With MS-PBEl, we obtain for Pt2AgAu in P2/m a formation energy of 0.0 eV atom⁻¹.

Calculations on Cd6TeS5 in Cm with PBEsol+D3 yield an effective mass of electrons of 0.10 m_e.

With TM, we obtain for WRu2 in P-1 a D(E) averaged from about 0.2 eV below to about 0.2 eV above E_F of 0.747 states/eV per atom.

Calculations on AlN in P42/mnm (+1.5% uniaxial strain along [110]) with PBEsol+D3(BJ) yield a total energy per atom referenced to zero strain of 2.206 meV per atom and a longitudinal stress in uniaxial tension (+) or compression (−) of 4.361 GPa.

With r²SCAN, we obtain for AlGa3P3As in R3m (remark: without LO-TO splitting) an ω_max(Γ) of 446 cm-1.

With rVV10, we obtain for Pt3SSe2Te3 in P3m1 (+1% uniaxial strain along [1-100]) a volume per atom of 24 Å^3/atom.

Calculations on ordered Cd0.25Zn0.75S0.25Se0.75 in Cm with HSE06 yield a volume per atom of 24 Å^3/atom.

Calculations on MgSe in R3m with revTPSS yield a volume per atom of 27 Å^3/atom.

With r2SCAN+D4, we obtain for KAgF6 in R-3m (remark: doubtful) an effective mass of electrons of 2.69 m_e.

Calculations on defect stannite ZnGa2Se4 with LDA yield a volume per atom of 23 Å^3/atom.

With PET-OMat-S (machine-learned potential), we obtain for Fe2Zn2Ge in P-3m1 a volume per atom of 15 Å^3/atom.

Calculations on Ti2Co in I4/mmm (at 2 GPa) with r²SCAN yield a volume per atom of 14 Å^3/atom. In the lab, Ti2Co (Fd-3m) at ambient pressure shows a volume of 12.70 Å³/atom (diffraction).